DFT results

compound	symmetry	system	method	remark	result	lab value
orthorhombic TiRuRhCo	Pmmm	-	DFT-LDA	-	density of states within about 0.4 eV of the Fermi level 1.155 states/eV per atom	-
monoclinic In2Al2P2BiSb	Pm	SL with (m, n) = (3, 3)	GGA-PBE	-	formation energy -0.09 eV/atom	-
alpha-ThSi2-type lanthanum disilicide	I4_1/amd	-	r2SCAN meta-GGA	-	volume 21.8 Å³/atom	-
cubic Li2AgBi	F-43m	-	DFT-LDA	-	density of states within about 0.4 eV of the Fermi level 0.096 states/eV per atom	-
rhombohedral NaLiTa2O6	R3	-	GGA-PBE	doubtful	electron effective mass 0.91 m_e	-
tetragonal Ba2TeSe	P4/mmm	SL with (m, n) = (1, 1)	DFT-LDA	-	hole mass (harmonic mean over directions) 0.378 m_e	-
InGaSeTe	-	2D sheet, 180°-twisted bilayer, Se-on-In stacking	PBE+D3(BJ)	doubtful	ionization potential 4.78 eV	-
monoclinic MgCdPbZnTe4	Cm	SL with (m, n) = (1, 1)	PET-OMat-S (machine-learned potential)	-	highest zone-centre vibration of the computed cell 234.8 cm⁻¹	-
monoclinic Sn4SSe2Te	Pm	-	DFT-LDA	-	formation energy -0.39 eV/atom	-
monoclinic GaAlO3	Cm	-	GGA-PBEsol	-	volume 10.0 Å³/atom	-
WSSe	-	2D sheet, 180°-twisted bilayer, Se-on-S stacking	r²SCAN+rVV10	-	calculated smallest direct gap 1.287 eV	-
orthorhombic Sc2InN3	Immm	-	DFT-LDA	-	electron effective mass 0.41 m_e	-
perovskite KTO	-	-	revPBE	-	calculated band gap 2.12 eV	band gap 3.4 eV
trigonal WMoSe2Te2	P3m1	-	PBE+D3(BJ)	-	electron effective mass 0.46 m_e	-
orthorhombic Cu2ClBr	Pmc2_1	-	GGA-PBEsol	-	lattice constant a 3.837 Å; lattice constant b 6.617 Å; lattice constant c 6.349 Å; density 4.995 g/cm³; mean distance to the nearest neighbour 2.316 Å; mean distance from Cu to its 4 nearest neighbours 2.359 Å	-
HfZrN2	P-6m2	-	TPSS	-	calculated band gap 0.00 eV	-
tin disulfide	-	2D sheet, two monolayers in the same orientation, sulfur above tin	GGA-PBEsol	-	calculated band gap 1.26 eV	-
monoclinic bismuth antimonide	P2/m	SL with (m, n) = (1, 1)	GGA-PBE	-	density 7.934 g/cm³; mean distance to the nearest neighbour 2.975 Å; lattice constant a 4.694 Å; lattice constant b 4.498 Å; lattice constant c 6.578 Å; β of the conventional cell 94.64 °	BiSb (R-3m): density 8.392 g/cm³ (284.15 K, specific gravity of Bi-Sb alloy)
InGaSe2	-	sheet, two layers, parallel, Se over a hollow	DFT-LDA	doubtful	ionization potential 5.88 eV	-
orthorhombic HfZrV2Re2	Pmma	SL with (m, n) = (2, 2)	GGA-PBE	-	density of states within about 0.4 eV of the Fermi level 0.632 states/eV per atom	-
double perovskite barium manganese tungstate	Fm-3m	-	GGA-PBE	-	magnetic moment 0.50 μB/atom	-
BiSbSe2Te	-	2D sheet, two monolayers in the same orientation, selenium above bismuth	r²SCAN+D3(BJ)	-	lattice constant a 4.159 Å; mean distance to the nearest neighbour 2.896 Å; height between the outermost atoms 17.37 Å; spacing of the two layers' centres 10.17 Å	-
SnSb2Se2Te2	-	2D sheet, two monolayers in the same orientation, tellurium above tin	HSE06@PBE	doubtful: the step to a band edge, which was taken from another method's bands, may not hold here	ionization potential 4.85 eV	-
HfTiCN	C2/m	1 + 1 superlattice	GGA-PBE	-	density 9.435 g/cm³; mean distance to the nearest neighbour 2.171 Å; lattice constant a 10.48 Å; lattice constant b 3.153 Å; lattice constant c 5.460 Å; β of the conventional cell 100.1 °	-
SbNbCS	Imm2	-	GGA-PBEsol	-	formation energy -0.05 eV/atom	-
rhombohedral Sb2FeGaO6	R3	-	DFT-LDA	not the ground state; doubtful	hole mass (harmonic mean over directions) 1.868 m_e	-
monoclinic TaTiNb2Re4	P2_1/m	SL with (m, n) = (2, 2)	MACE-MPA-0 (machine-learned potential)	-	bulk modulus 301 GPa	-
tetragonal ZrNbHfCN2	P4/mmm	SL with (m, n) = (1, 1)	PET-OMat-S (machine-learned potential)	-	bulk modulus 249 GPa	-
orthorhombic Al2Ga2PAs2Sb	Amm2	SL with (m, n) = (1, 1)	GGA-PBE	-	bulk modulus 61 GPa	-
orthorhombic ZrIn	Pnma	-	GGA-PBE	-	density of states within about 0.4 eV of the Fermi level 0.732 states/eV per atom	-
tetragonal CdMgO2	P-4m2	-	GGA-PBEsol	-	formation energy -1.81 eV/atom	-
3R-tungsten diselenide	-	-	PBE+D3(BJ)	-	volume 19.9 Å³/atom	WSe2 (P63/mmc): volume 20.26 Å³/atom (diffraction)